Calculated properties

Ta (space group Fm-3m); revPBE; volume: 19.1 Å^3/atom; vs expt.: Ta (P-421m): volume = 18.44 Å³/atom (295 K, diffraction)
NbHfCN (space group P4/mmm); MS2; volume: 11.4 Å^3/atom